Mg₅NiPt₄ (P4/mmm); DFT-r2SCAN; calculated band gap with spin-orbit coupling 0.00 eV
Ag3TeS3 (P21/m); DFT-HSE06; calculated band gap with spin-orbit coupling 0.00 eV
EuIr₃Ge₇ (R3̄c); DFT-r2SCAN; calculated band gap with spin-orbit coupling 0.00 eV
In₂Ga₂Sn (C2/m); DFT-r2SCAN; calculated band gap with spin-orbit coupling 0.00 eV
TaNi₂TeSe₂ (P2₁/m); DFT-HSE06; calculated band gap with spin-orbit coupling 0.00 eV
Ni₂IrSe₄ (Imma); DFT-r2SCAN; calculated band gap with spin-orbit coupling 0.00 eV
Hf₄SnPN₂ (P6̄m2); DFT-r2SCAN; calculated band gap with spin-orbit coupling 0.00 eV
LaIBr (Cmcm); DFT-HSE06; calculated band gap with spin-orbit coupling 0.00 eV
CaLa4Y3Te8 (R-3m); r²SCAN+rVV10; calculated band gap with spin-orbit coupling 0.00 eV
NbVIr₂ (P4/mmm); DFT-r2SCAN; calculated band gap with spin-orbit coupling 0.00 eV
Sr₂GaSnSe₅ (Cmc2₁); DFT-HSE06; calculated band gap with spin-orbit coupling 0.00 eV
Hf3Ni2Pd2As4 (Pm); DFT-HSE06; calculated band gap with spin-orbit coupling 0.00 eV
Li₂Ca₇TlN₂ (Cmmm); DFT-r2SCAN; calculated band gap with spin-orbit coupling 0.00 eV
Ta2GaC (R-3m); DFT-r2SCAN; calculated band gap with spin-orbit coupling 0.00 eV
Mg₄Ir₇Ge₆ (Im3̄m); DFT-r2SCAN; calculated band gap with spin-orbit coupling 0.00 eV
Ba₃MgTe₂O₉ (P3̄m1); DFT-HSE06; calculated band gap with spin-orbit coupling 0.00 eV
AgIn6Sn3 (P21/m); DFT-r2SCAN; calculated band gap with spin-orbit coupling 0.00 eV
Ta₄Ga₂C (Pbam); DFT-r2SCAN; calculated band gap with spin-orbit coupling 0.00 eV
PdSnSe₄ (P2/m); DFT-HSE06; calculated band gap with spin-orbit coupling 0.00 eV
BaTe6 (P21/m); DFT-HSE06; calculated band gap with spin-orbit coupling 0.00 eV
Nb₁₃Au₃ (Amm2); DFT-r2SCAN; calculated band gap with spin-orbit coupling 0.00 eV
YPdBi (P6₃mc); DFT-HSE06; calculated band gap with spin-orbit coupling 0.00 eV; vs observed: YPdBi (F-43m): band gap = 0.1 eV (4.6 K, scanning tunnelling spectroscopy)
Sc₅Ni₄Pt (P4/mmm); DFT-r2SCAN; calculated band gap with spin-orbit coupling 0.00 eV
La₂Mg₂Sb₃ (C2/m); r²SCAN+rVV10; calculated band gap with spin-orbit coupling 0.00 eV
SrAu₃Sc₄O₁₂ (Im3̄); DFT-r2SCAN; calculated band gap with spin-orbit coupling 0.00 eV
Y₂GeTe (R3̄m); DFT-HSE06; calculated band gap with spin-orbit coupling 0.00 eV
La₄SiSI₂ (P2/m); DFT-HSE06; calculated band gap with spin-orbit coupling 0.00 eV
Y₆SnGe₂Se₃ (C2/m); DFT-HSE06; calculated band gap with spin-orbit coupling 0.00 eV
YMg2Pt9 (P4/mmm); DFT-r2SCAN; calculated band gap with spin-orbit coupling 0.00 eV
Ta2PtCu (Pmm2); DFT-r2SCAN; calculated band gap with spin-orbit coupling 0.00 eV
AgAu₅Zn₈ (I4̄); DFT-r2SCAN; calculated band gap with spin-orbit coupling 0.00 eV
Hf₂ZrNi₂ (P4/mbm); DFT-r2SCAN; calculated band gap with spin-orbit coupling 0.00 eV